formula; symmetry; case; functional; remark; top optical phonon [cm⁻¹]; experiment
monoclinic ordered HfS1.25Te0.75; Pm, #6; -; r2SCAN+D3(BJ); without LO-TO splitting; 317; -
SrMg2Bi2; I4/mmm; -2% biaxial strain in the (001) plane; HSE06; without LO-TO splitting; 261; -
rhombohedral MgSc2GeO6; R3, #146; -; SevenNet-0 (machine-learned potential); without LO-TO splitting; 637; -
tetragonal Mg2YCu2 intermetallic; I4/mmm, #139; -; HSE06; without LO-TO splitting; 327; -
NaCl-type cadmium sulfide; -; +4.5% strain applied along the [001] axis; PBEsol+D3(BJ); without LO-TO splitting; 189; CdS (F-43m): highest zone-centre phonon = 246 cm⁻¹ (film, 4.1 nm, 100 K, in situ resonant Raman)
tetragonal lithium sodium molybdenum oxide (LiNaMoO4); I-4, #82; -; BEEF-vdW; without LO-TO splitting; 866; -
ZnIn4N4S; R3m; -; PET-OMAD-S (machine-learned potential); without LO-TO splitting; 582; -
cubic MgScCuZn intermetallic; F-43m, #216; -; PBEsol; without LO-TO splitting; 267; -